Simulation summary

ordered Sc0.75In0.25N (C2/m, #12), ε_biax = +1.6% in the (100) plane by PBE => hole effective mass (harmonic mean over directions) 0.564 m_0, energy relative to the unstrained structure 7.762 meV per atom, average in-plane stress (tensile positive) 6.572 GPa
SrPbGe2O6 (P4/mmm, #123), in the unit cell of BaSrGe2O6 by PBE => elastic modulus C44 126.0 GPa
indium monoselenide (Pnma, #62) by LDA (remark: doubtful) => computed band gap E_g 0.0 eV; vs lab value: InSe (hexagonal): band gap 1.32 eV (30 K)
GeSn4 (R-3m), +2.4% uniaxial strain along [010], other dimensions held by GFN1-xTB (tight binding) => energy relative to the unstrained structure 4.961 meV per atom, stress along the uniaxial loading direction (positive for tension) 1.961 GPa
GaScCu2O4 (P-3m1, #164) by LDA => computed band gap E_g 0.9 eV
RbLaSn2S6 (P4/mmm) by r2SCAN (remark: doubtful: it includes the strain energy of another functional's geometry) => ΔE_f -1.0 eV atom⁻¹
MoRh (R-3m), +1% biaxial strain in the (0001) plane by WC => near-Fermi-level density of states (DOS, window half-width ≈ 0.2 eV) 0.900 states/eV per atom, average v_F 6.006 10⁵ m/s
Sb4S3Se3 (P21/m), +0.5% biaxial strain in the (001) plane by PET-MAD-S 1.6+D3(BJ) (machine-learned potential) => volume per atom 26 Å^3/atom
ordered In0.25Ga0.25Al0.5Sb (Pmm2, #25), under 4 GPa pressure by HSE06@PBE => computed band gap E_g 1.2 eV
Pb4HgPd (I422, #97), uniaxial strain ∥ [001]: -2% by rSCAN => near-Fermi-level density of states (DOS, window half-width ≈ 0.2 eV) 0.393 states/eV per atom
Ti3SrBa2O9 (P3m1, #156), ε_biax = -1.5% in the (001) plane by rigid-ion Morse (force field) (remark: doubtful) => volume per atom 12 Å^3/atom
ordered GeS0.75Se0.25, 2D sheet, in the unit cell of Sn4S3Se by rev-vdW-DF2 => valence band maximum below the vacuum level 5.4 eV
ordered Sc0.5Ga0.5N (R-3m, #166), in the unit cell of ScInN2 by PW91 => computed minimum direct band gap 1.614 eV
SnBi2MgO6 (R3, #146) by LDA => volume per atom 13 Å^3/atom
cubic spinel zinc gallate by PBEsol (remark: doubtful: it includes the strain energy of another functional's geometry) => ΔE_f -1.9 eV atom⁻¹
TiBaPCl (R3m, #160) by PW91 => ΔE_f -1.3 eV atom⁻¹
SnMoSSe3 (P3m1) by LDA (remark: doubtful: it relaxed to a cell whose proportions differ from the given one's by over 8%) => volume per atom 21 Å^3/atom
BAl3Sb4 (P-4m2) by PET-MAD-S 1.6 (machine-learned potential) => Voigt–Reuss–Hill shear modulus 35.35 GPa, Young's modulus (Voigt–Reuss–Hill average) 88.40 GPa, elastic modulus C11 106.8 GPa, elastic modulus C12 23.13 GPa, elastic modulus C13 43.00 GPa, elastic modulus C33 100.5 GPa
CaPbTi2O6 (P4mm) by MACE-MPA-0 (machine-learned potential) => volume per atom 14 Å^3/atom
Fe3MnGe8 (C222, #21) by optB88-vdW => net magnetic moment μ 0.4 Bohr magnetons per atom
Cd2MnDy4Li (R-3m, #166) by PBEsol => near-Fermi-level density of states (DOS, window half-width ≈ 0.2 eV) 3.975 states/eV per atom, spin polarisation near the Fermi level -82.91 %, largest atomic spin magnetic moment 4.610 Bohr magnetons
Au2Cs2Br5F (Fmm2, #42) by PBE => ΔE_f -1.1 eV atom⁻¹
ordered WS0.5Se1.5 (P-6m2, #187), P-6m2 atomic arrangement with 20% mixed pairs by LDA (remark: doubtful: it includes the strain energy of another functional's geometry) => energy measured from that of the P-3m1 ordering with an unlike-pair fraction of 20% 0.126 meV per atom
GeNbCSn (Pmm2, #25) by r2SCAN => near-Fermi-level density of states (DOS, window half-width ≈ 0.2 eV) 0.540 states/eV per atom, average v_F 4.255 10⁵ m/s
SnAu5 (R32, #155) by MACE-MPA-0 (machine-learned potential) => ΔE_f 0.0 eV atom⁻¹; vs lab value: formation enthalpy -34.8 kJ/mol (ζ′, hcp)
TaTiSr2O6 (P4/mmm, #123) by r2SCAN => near-Fermi-level density of states (DOS, window half-width ≈ 0.2 eV) 0.208 states/eV per atom
gallium(III) nitride by r2SCAN => static dielectric constant ε_0 10; vs lab value: static permittivity 9 (wurtzite)
Ta4VCr2N7 (C2/m) by vdW-DF-cx (remark: doubtful) => net magnetic moment μ 0.2 Bohr magnetons per atom
NbTiHfN3 (Imm2, #44) by PBE (remark: doubtful: it includes the strain energy of another functional's geometry) => ΔE_f -1.4 eV atom⁻¹
PbGe2C (P3m1, #156) by r²SCAN+rVV10 => near-Fermi-level density of states (DOS, window half-width ≈ 0.2 eV) 0.440 states/eV per atom, average v_F 7.473 10⁵ m/s
rhombohedral antimony (R-3m, #166) by PBEsol (remark: without LO-TO splitting) => highest phonon wavenumber at q = 0 (without LO–TO splitting) 140 cm⁻¹; vs lab value: highest zone-centre phonon 150.1 cm⁻¹ (rhombohedral beta-antimony, Raman microscopy)
rutile TiO2 (P42/mnm) by rSCAN => volume per atom 10 Å^3/atom; vs lab value: volume 10.41 Å³/atom (diffraction)